Computed values

crystal & symmetry & case & theory & result & measured \\
\hline
CaI2 & C2/m & - & DD-r2SCANH with spin-orbit coupling & computed bandgap energy 5.39 eV & CaI2 (P-3m1): band gap = 6.0 eV \\
SrRuH₈ & P2₁/m & - & r2SCAN+rVV10 & differential Raman cross-section per unit volume of the most intense peak between 1500 and 3000 cm⁻¹ 2054.1 10⁻⁹ per cm and steradian & - \\
BaAl₂Ge₂O₈ & R-3 & - & DFT-HSE06 & computed bandgap energy 5.65 eV & - \\
K₄PdH₄Te & P4/mmm & - & DFT-r2SCAN & net magnetic moment μ 0.00 μB per atom & - \\
SnGeI₄ & P2₁ & - & HSE06+D3 & E_f -0.38 eV per atom & - \\
HfMoBeSi & Amm2 & - & DFT (LDA) & volume per atom 13.7 Å3/atom & - \\
BiTaS₂ & P-6m2 & wavelength: 633, thickness: 10 & r2SCAN+rVV10, for the best-conducting or the mean polarisation & Epl of the lowest plasmon mode (best-conducting or average polarization) 20.14 eV & - \\
Li₂ThCl₆ & P-31m & gap: HSE06, wavelength: 589, thickness: 500 & r2SCAN+rVV10 with independent particles and HSE06's gap, at 589 nm & refractive index at 589 nm (for photon energies below the direct gap) 1.80; Δn at 589 nm (for hν < direct Eg) 0.002 & - \\
LiBiNb₂O₇ & Aem2 & - & HSE06, of the electrons alone, at long wavelengths & birefringence Δn 0.259; refraction index 2.056 & - \\
CaThAs₂ & R-3m & - & DFT-HSE06 & computed minimum direct energy gap 1.25 eV & - \\
YThGa4 & P6/mmm & - & DFT-r2SCAN & intrinsic resistivity at 300 K 38.4 μΩ-cm & - \\
LaZnAsTe & R3m & - & r2SCAN, of the electrons alone, at long wavelengths & birefringence Δn 0.295; refraction index 3.482 & - \\
NaSiO & P-3m1 & - & DFT-r2SCAN & net magnetic moment μ 0.00 μB per atom & - \\
FeOCl-type titanium nitride iodide & - & - & DFT-HSE06 & computed bandgap energy 0.55 eV & - \\
cation-ordered wurtzite Zn₃WN₄ & - & temperature: 300 & Boltzmann equation in PET-MAD, on a structure that the potential relaxed and DFT didn't & relative coherence contribution to the lattice thermal conductivity at 300 K (BTE, machine-learned potential) 0.0 %; τ_4ph⁻¹/τ_tot⁻¹ for heat-carrying phonons at T = 300 K (machine-learned potential, Boltzmann equation) 8 %; mean free path above which phonons carry half of the heat at 300 K (Boltzmann transport, machine-learned potential) 239.3 nm & - \\
SbSeI (antimony selenoiodide) & P3m1 & - & DD-r2SCANH with spin-orbit coupling & computed bandgap energy 1.26 eV & SbSeI (Pnma): band gap = 1.7 eV (powder, diffuse reflectance) \\
LiAu2Ga & Fm-3m & wavelength: 633, thickness: 10 & DFT-r2SCAN & C* (CIE L*C*h) 14; flat-surface solar absorptance 21 %; T_vis (10 nm film) 36 %; hyperbolic bandwidth 0.00 eV & - \\
CaCd2Ge2 & I4/mmm & - & r2SCAN, from the optical spectrum & plasma frequency of the Drude term 4.61 eV & - \\
YPd₂Si₂ & I4/mmm & - & DFT-r2SCAN & mass density 7.01 g cm⁻³; decomposition energy (negative if stable) -70 meV per atom; cohesive energy per atom 5.31 eV per atom; DOS at the Fermi level 0.42 per eV per atom & - \\
Na₂ZnCl₄ (sodium tetrachlorozincate) & I-42m & - & DFT-r2SCAN & mass density 2.38 g cm⁻³ & - \\
Mg₂RhSn & F-43m & - & DFT-PBEsol & E_f -0.32 eV per atom & - \\
bismuthinite (bismuth sulfide) & - & - & r2SCAN, of the electrons alone, at long wavelengths & birefringence Δn 0.527; refraction index 3.447 & - \\
K₃Sc₂V₃O₁₂ & C2/c & - & DFT-r2SCAN & electronic part of the relative permittivity (εel) 3.56; min. optical phonon freq. 63 cm-1; top of the phonon spectrum at Γ with the LO–TO correction applied 1000 cm-1; negative-permittivity bandwidth in the 770–1250 cm⁻¹ range 28 cm-1 & - \\
La₂Ni₂I & Ama2 & - & DFT-PBEsol & intrinsic resistivity at 300 K 109.7 μΩ-cm & - \\
NiBe & Pm-3m & - & DFT-r2SCAN & net magnetic moment μ 0.00 μB per atom & - \\
Ta₃Te₄ & P6₃/m & element: Te & r2SCAN+rVV10, harmonic & single-axis r.m.s. atomic displacement √⟨u²⟩ of Te at T = 298 K (r2SCAN with van der Waals correction) 0.080 Å & - \\
Li₆CaMg₂O₆ & R-3 & - & DFT-r2SCAN & computed bandgap energy 5.65 eV & - \\
BaNi₂Sb₂ & I4/mmm & - & DFT-r2SCAN & volume per atom 22.9 Å3/atom & - \\
Li₄CaP₂ & R-3m & - & DFT-HSE06 & net magnetic moment μ 0.00 μB per atom & - \\
Ag₄₄O₁₅ & P-42m & - & DFT-r2SCAN & E_f -0.10 eV per atom & - \\
Be2Zn2P3 & I-4m2 & - & DFT-PBEsol & resistivity of a square wire of width 8 nm at 300 K 50.5 μΩ-cm & - \\
Dy₂Sc₃S₆ & C2/c & - & DFT-r2SCAN & minimum plasma energy over polarizations 3.79 eV; flat-surface solar absorptance 53 %; visible light transmission (VLT) at 200 nm film thickness 8 %; principal plasma energy ratio ħω_p,mid/ħω_p,max 0.90 & - \\